Q: What does PBE give for 1H-AlCaSi ((0001)-plane biaxial strain: +1.5%)?
A: The strain perpendicular to the (0001) plane is -0.684 %.

Task: estimate the LAK result for ordered In₀.₈Ga₀.₂P in No. 44.
Answer: calculated energy band gap 1.68 eV
In the lab, In0.8Ga0.2P (alloy, F-43m) shows a band gap of 1.54 eV (single crystal, 300 K, direct, absorption).

Q: What does r2SCAN+D3(BJ) give for AlAuSe₂ in No. 31 (remark: doubtful: the k-points may have missed a band edge, or a crossing of bands)?
A: The effective mass of electrons is 0.46 m_e.

Task: estimate the PBEsol result for CdPbSb₄O₁₂ in No. 162.
Answer: mean atomic volume 13.7 Å³ per atom

Task: estimate the HSE06@PBE result for NaKSeO₄ in No. 164.
Answer: calculated energy band gap 5.64 eV

Q: What does RPBE give for galena (lead sulfide) in No. 225?
A: The Hill shear modulus is 28.34 GPa, the aggregate Young's modulus Y (VRH) is 70.92 GPa, the elastic constant C11 is 109.6 GPa, the elastic constant C12 is 16.48 GPa, the elastic constant C44 is 20.09 GPa and the VRH Poisson's ratio is 0.251.
In the lab, it shows a shear modulus of 31.9 GPa (galena, single crystal, 298 K), a Young's modulus of 70.2 GPa (rock salt, ultrasonic sound velocity), a C11 of 127 GPa (rock salt, 300 K), a C12 of 29.8 GPa (cubic), a C44 of 24.8 GPa (galena, single crystal, 298 K) and a Poisson's ratio of 0.27 (polycrystal).

Task: estimate the WC result for CuBO₂ in No. 14.
Answer: calculated lowest direct band-gap energy E_dir 1.655 eV

Task: estimate the PBEsol result for ordered Sc₀.₅In₀.₅N in No. 123 (uniaxial strain ε = +0.75% along [001]).
Answer: lowest optical phonon frequency at Γ (imaginary shown as negative) 150.7 cm-1

Task: estimate the PBE result for KAuSeO6 in P312.
Answer: length of lattice vector a 5.118 Å, c lattice constant 6.109 Å, crystal density 4.926 g/cm^3, ⟨dNN⟩ 1.962 Å, shortest bond length from Au to its first coordination sphere 2.034 Å and distance from Au to its farthest first-shell neighbor 2.034 Å

Task: estimate the LDA result for Ta₂Mo in No. 164 (fixed NbTa₂ cell).
Answer: calculated energy band gap 0.00 eV

Task: estimate the LDA result for V₂Ti₃MoN₆ in No. 25 (fixed ZrTi₃V₂N₆ cell).
Answer: N(E) within ~0.4 eV of EF 0.621 states/eV per atom

Task: estimate the PBEsol result for ordered In₀.₅Al₁.₅O₃ in No. 8 (fixed InGa₃O₆ cell).
Answer: effective mass of electrons 0.28 m_e

Task: estimate the PBE+D3(BJ) result for ordered HfS₀.₂₅Se₁.₂₅Te₀.₅ in No. 156.
Answer: mean atomic volume 24.9 Å³ per atom

Task: estimate the B3LYP result for Cs₂NaInCl₆ (cesium sodium indium chloride) in No. 225.
Answer: calculated energy band gap 4.89 eV
In the lab, it shows an optical gap of 4.9 eV (powder, UV-vis absorption).

Task: estimate the PBEsol result for Li2NbOsO6 in R-3.
Answer: length of lattice vector a 5.135 Å, c lattice constant 13.61 Å, crystal density 6.298 g/cm^3 and ⟨dNN⟩ 1.957 Å

Task: estimate the r2SCAN result for WB4 in Immm.
Answer: lowest optical phonon frequency at Γ (imaginary shown as negative) 299.1 cm-1